First-principles data

crystal & space group & case & theory & remark & result & experiment \\
\hline
BaNb$_2$O$_3$(PO$_4$)$_2$ & No. 166 & holes & HSE06 + spin-orbit coupling & - & Seebeck coefficient at 600 K and a carrier concentration of 1e+18 cm⁻³ 795 μV/K; Seebeck coefficient at 600 K and a carrier concentration of 1e+19 cm⁻³ 596 μV/K; Seebeck coefficient at 600 K and a carrier concentration of 1e+20 cm⁻³ 398 μV/K; Seebeck coefficient at 600 K and a carrier concentration of 1e+21 cm⁻³ 198 μV/K & - \\
ZnInGaO$_4$ & No. 160 & holes & HSE06 + spin-orbit coupling & - & Seebeck coefficient at 900 K and a carrier concentration of 1e+18 cm⁻³ 823 μV/K; Seebeck coefficient at 900 K and a carrier concentration of 1e+19 cm⁻³ 624 μV/K; Seebeck coefficient at 900 K and a carrier concentration of 1e+20 cm⁻³ 427 μV/K; Seebeck coefficient at 900 K and a carrier concentration of 1e+21 cm⁻³ 237 μV/K & - \\
SrNi2F8 & C2 & - & r²SCAN+U & - & ω$_{max}$ 705 cm⁻¹; frequency of the highest longitudinal optical (LO) mode at the Γ point 692 cm⁻¹; ⟨ω$_{ph}$⟩ 299 cm⁻¹; Debye temperature from the mean phonon frequency 574 K; largest gap in the phonon spectrum 39 cm⁻¹; ZPVE 55.6 meV per atom & - \\
CaMn$_3$O(PO$_4$)$_3$ & No. 11 & at T = 600 K & r²SCAN+U & - & frequency at which the normalised accumulated lattice thermal conductivity for 100 nm crystallites reaches 50% 102 cm⁻¹; frequency at which the normalised accumulated lattice thermal conductivity for 100 nm crystallites reaches 90% 414 cm⁻¹ & - \\
6H-Ba$_3$CoSb$_2$O$_9$ & - & at T = 300 K & r²SCAN+U & - & lattice component of thermal conductivity (κ$_l$) 2.0 W/m-K; lattice thermal conductivity κ$_l$ in the absence of isotopic disorder 2.0 W/m-K; lattice thermal conductivity at a crystallite size of 100 nm 1.8 W/m-K; lattice thermal diffusivity α$_L$ 0.84 mm²/s; C$_V$ 2.35 MJ/(m³ K); C$_v$-weighted anharmonic phonon linewidth as % of frequency 3.3 & - \\
NiHfTeO$_6$ & No. 163 & - & r²SCAN+U & without LO-TO splitting & ω$_{max}$(Γ) 689 cm⁻¹ & - \\
orthorhombic LaScO3 & Pnma & - & HSE06 hybrid DFT & - & clamped-ion dielectric permittivity ε(∞) 4.30; RI 2.07; birefringence magnitude 0.038; reflectance in the transparent region below the gap 0.122; optical polarizability 8.33 Å³ per formula unit & LaScO3 (Pnma): refractive index 2.11 (film, ellipsometry at 400 nm) \\
InCrO$_4$F & No. 12 & - & r2SCAN meta-GGA & - & distance to the convex hull 0.0 meV per atom; cohesive energy (E$_{coh}$) 4.56 eV atom⁻¹; D$_{calc}$ 3.80 g/cm³ & - \\
Sr$_4$Ru$_4$O$_{11}$ & No. 1 & at T = 300 K & r2SCAN meta-GGA & - & lattice thermal conductivity (κ$_l$) along [100] 1.7 W/m-K; lattice thermal conductivity along [010] 1.8 W/m-K; lattice thermal conductivity along the c axis 1.6 W/m-K & - \\
RhAs3 & Im-3 & - & r2SCAN meta-GGA & - & volume per atom 19 Å³/atom & volume 18.86 Å³/atom (diffraction) \\
ZnF$_3$ & No. 167 & at T = 300 K & r2SCAN meta-GGA & metallic, and in good metals electrons carry most of the heat; the lattice part leaves out scattering by electrons, so may be too high & lattice thermal conductivity (κ$_l$) along [100] 4.5 W/m-K; lattice thermal conductivity along [010] 4.5 W/m-K; lattice thermal conductivity along the c axis 7.2 W/m-K & - \\
ThRhSi3 & I4mm & - & r2SCAN meta-GGA & - & energy below which phonons contribute half of the electrical resistivity at 77 K 15 meV & - \\
BaGe$_2$P$_2$ & No. 105 & - & r2SCAN meta-GGA & signs depend on the cell's orientation & ionic contribution to the Pockels coefficient r$_{33}$ -0.44 pm/V; ionic contribution to the Pockels coefficient r$_{51}$ -0.19 pm/V; ionic contribution to the Pockels coefficient r$_{13}$ 0.19 pm/V & - \\
6R-TaSe2 & R3m & - & r²SCAN+rVV10 & - & total magnetic moment per atom 0.1 μB per atom & - \\
GaAl$_2$Sb$_3$ & No. 9 & electrons & r²SCAN + spin-orbit coupling & The undoped crystal's own electrons and holes change the coefficient by 10 μV/K or more up to 10¹⁸ per cm³ at 900 K, and the second set's often at heavier doping and lower temperature too. Those values hang on the gap, and on giving electrons and holes the same relaxation time. r2SCAN usually makes a gap too narrow. HSE06 gives these bands a gap of 1.35 eV & Seebeck coefficient at 300 K and a carrier concentration of 1e+18 cm⁻³ -553 μV/K; Seebeck coefficient at 300 K and a carrier concentration of 1e+19 cm⁻³ -356 μV/K; Seebeck coefficient at 300 K and a carrier concentration of 1e+20 cm⁻³ -170 μV/K; Seebeck coefficient at 300 K and a carrier concentration of 1e+21 cm⁻³ -48 μV/K & - \\
ThOS & No. 129 & - & r2SCAN meta-GGA & without LO-TO splitting & ω$_{max}$(Γ) 484 cm⁻¹ & - \\
Nb$_2$O$_3$ & No. 148 & - & HSE06 + spin-orbit coupling & The electrons are so heavy that they may hop rather than move in bands, which the calculation assumes & undoped Seebeck coefficient at 300 K in the density-of-states scattering model 805 μV/K; undoped Seebeck coefficient at 600 K in the density-of-states scattering model 402 μV/K; undoped Seebeck coefficient at 900 K in the density-of-states scattering model 267 μV/K & - \\
Cs$_3$Fe$_2$Br$_9$ & No. 194 & at T = 300 K & r²SCAN+U+rVV10 & - & lattice thermal conductivity along the a axis within a single 100 nm grain 0.40 W/m-K; b-axis lattice thermal conductivity of a single 100 nm grain 0.40 W/m-K; intragranular κ$_{lat}$ along the c axis (grain size 100 nm) 0.38 W/m-K & - \\
gamma-Cd(OH)$_2$ & - & - & r2SCAN meta-GGA & without LO-TO splitting & ω$_{max}$(Γ) 3775 cm⁻¹ & Cd(OH)2 (P-3m1): highest zone-centre phonon 3607 cm⁻¹ (powder, infrared absorption) \\
In8As7P & F-43m & - & r²SCAN+rVV10 & - & phonon free energy at 50 K 28 meV per atom; phonon free energy at 100 K 22 meV per atom; phonon free energy at 200 K -1 meV per atom; phonon free energy at 298 K -35 meV per atom; phonon free energy at 600 K -181 meV per atom; phonon free energy at 1000 K -436 meV per atom & - \\
ordered Mg$_{0.5}$Cd$_{0.5}$Se & No. 26 & - & r²SCAN+rVV10 & - & √⟨u²⟩ per Cartesian component for Mg at 298 K 0.138 Å; √⟨u²⟩ per Cartesian component for Cd at 298 K 0.148 Å; √⟨u²⟩ per Cartesian component for Se at 298 K 0.130 Å & - \\
Ge5Te4Se & I4/mmm & - & r²SCAN+rVV10 & has imaginary modes; may be too low, without LO-TO splitting & ω$_{max}$ 177 cm⁻¹ & - \\
YIn(PO$_4$)$_2$ & No. 119 & at T = 600 K & r2SCAN meta-GGA & - & median mean free path (MFP) of heat-conducting phonons 11 nm; median heat-carrier speed 3.5 km/s; median relaxation time of heat-carrying phonons 2.9 ps & - \\
RbAg$_3$S$_2$ & No. 12 & - & r²SCAN + spin-orbit coupling & The undoped crystal's own electrons and holes change the coefficient by 10 μV/K or more up to 10¹⁸ per cm³ at 600 K and up to 10¹⁹ at 900 K, and the second set's often at heavier doping and lower temperature too. Those values, of which some even have their sign reversed, hang on the gap, and on giving electrons and holes the same relaxation time. r2SCAN usually makes a gap too narrow. HSE06 gives these bands a gap of 1.15 eV & undoped Seebeck coefficient at 300 K in the density-of-states scattering model -956 μV/K; undoped Seebeck coefficient at 600 K in the density-of-states scattering model -482 μV/K; undoped Seebeck coefficient at 900 K in the density-of-states scattering model -323 μV/K & - \\